DFT results

Calculations on CsRbCaMgSb2 (Pmm2, no. 25) (SL with (m, n) = (1, 1)) with revTPSS yield a conduction-band effective mass of 0.18 m₀.
With hybrid DFT (HSE06), we obtain for CsSbTe2 (R3m, no. 160) a conduction-band effective mass of 0.16 m₀.
With DFT-PBEsol, we obtain for ordered LiAuSe0.5S0.5 (Amm2, no. 38) (SL with (m, n) = (1, 1)) a conduction-band effective mass of 0.39 m₀.
Calculations on AlNbO4 (Fd-3m, no. 227) with TASK yield a conduction-band effective mass of 3.39 m₀.
With MS2, we obtain for SrY2Se4 (P2/m, no. 10) a conduction-band effective mass of 0.44 m₀.
Calculations on BeMg2SSe2 (Imm2) with hybrid DFT (HSE06) yield a conduction-band effective mass of 0.26 m₀.
Calculations on zircon-type LaVO4 with WC yield a conduction-band effective mass of 1.12 m₀.
Calculations on RbScSe2 (R3m) with hybrid DFT (HSE06) yield a conduction-band effective mass of 0.69 m₀.
With DFT (LDA), we obtain for ordered Cs0.5Rb0.5HTe (Pm, no. 6) (SL with (m, n) = (1, 1)) a conduction-band effective mass of 0.30 m₀.
Calculations on LaYAl2O6 (P4/mmm, no. 123) (SL with (m, n) = (1, 1)) with DFT (r2SCAN) yield a conduction-band effective mass of 0.51 m₀.
Calculations on Rb2AgAuC4 (P-4m2) (2 + 2 superlattice) with DFT-PBEsol yield a conduction-band effective mass of 0.35 m₀.
With DFT (r2SCAN), we obtain for ordered In0.5Ga0.5P (Cmmm, no. 65) (SL with (m, n) = (1, 1)) (remark: doubtful) a conduction-band effective mass of 0.30 m₀. When In0.5Ga0.5P (alloy, F-43m) is measured, the electron mass is 0.092 m_e (film, optically detected cyclotron resonance).
With DFT-PBEsol, we obtain for SrMgO4 (C2) a conduction-band effective mass of 1.33 m₀.
Calculations on ordered NaSrZn0.5Hg0.5Bi (P-4m2, no. 115) (SL with (m, n) = (2, 2)) with DFT (r2SCAN) yield a conduction-band effective mass of 0.21 m₀.
Calculations on SrY2S4 (P2/m, no. 10) with DFT-PBEsol yield a conduction-band effective mass of 0.44 m₀.
With DFT-PBEsol, we obtain for CaMgTaN3 (C2, no. 5) a conduction-band effective mass of 0.54 m₀.